Calculated properties

According to SevenNet-l3i5 (machine-learned potential), the Hg_Ag defect in tetragonal Ta2AgSb3 (P-4m2, #115) (1 of 4 replaced) has a substitutional energy of 0.23 eV.

According to PBE, rhombohedral GaAlYLaO6 (R3, #146) has a unit cell dimension a of 5.457 Å and a c lattice constant of 13.22 Å.

According to SevenNet-0 (machine-learned potential), a sheet of β-GaS (P63/mmc, #194) (1 monolayer) (remark: doubtful: it includes the strain energy of another functional's geometry) has a formation energy of -0.65 eV per atom.

At the LDA level, the (110) surface of GeSe2 (I-42d) (6.4 Å film) shows a valence band maximum below the vacuum level of 5.92 eV.

According to PBE, hexagonal VTaN2 (P-6m2, #187) has an elastic constant C44 of 227.9 GPa.

At the PET-MAD-S 1.6 (machine-learned potential) level, In3AlGaP5 (Cm) shows a formation energy of -0.46 eV per atom.

According to PBEsol, the V_Ge (q = 0) defect (6-fold site) in spinel Ge3N4 (periodic cell with 28 atoms) has a mean radial shift ⟨Δr⟩ of the defect's first neighbours (negative if inward) of 0.133 Å and a largest displacement magnitude among host-lattice atoms of 0.173 Å.

At the PBEsol level, the Al_Ge defect (site 3 of 6) in monoclinic Ge6Si (C2/m, #12) (1 of 36 replaced) (remark: doubtful: it includes the strain energy of another functional's geometry) shows a substitutional energy of 0.29 eV.

According to HSE06@PBE, the (001) surface of alpha-PbO2-type SnO2 (Pbcn) (5.2 Å film) has a calculated band gap Eg of 2.43 eV. Measurements on SnO2 (Pbcn) find a band gap of 3.74 eV (film, optical transmission).

According to AM05, PdAl2 (Fm-3m) has an electronic DOS in a window of about ±0.2 eV centered on the Fermi energy of 0.386 states/eV per atom and an average Fermi velocity of 10.65 10⁵ m/s.

At the PET-OMat-S (machine-learned potential) level, MnAu4 (I4/m) shows a formation energy of -0.11 eV per atom.

At the PBEsol level, the (110) surface of Sc2ZnPb (P4/mmm) (7.4 Å film) shows a mean nearest-neighbour distance of 2.920 Å, a film thickness measured between the outermost atomic centers of 5.800 Å and a shortest interatomic distance of 2.835 Å.

At the PBE level, the (11-20) surface of PbCdTe2 (R-3m) (11.2 Å film) shows a surface energy of 0.29 J/m².

At the LDA level, trigonal Hf2Se3S (P-3m1, #164) (remark: doubtful: the gap is so narrow that the bands may be inverted) shows a hole effective mass (harmonic mean over directions) of 0.419 m_e.

At the LDA level, the V_Si (q = 0) defect in rhombohedral Ge7Si (R3m, #160) (Si-rich limit, 32-atom supercell) (remark: doubtful: it includes the strain energy of another functional's geometry) shows a formation energy of 2.37 eV.

At the PBEsol level, the V_In (q = 0) defect (site 1 of 2) in monoclinic Al3Ga3In2N8 (Pm, #6) (periodic cell with 32 atoms) shows a mean radial shift ⟨Δr⟩ of the defect's first neighbours (negative if inward) of 0.075 Å and a largest displacement magnitude among host-lattice atoms of 0.181 Å.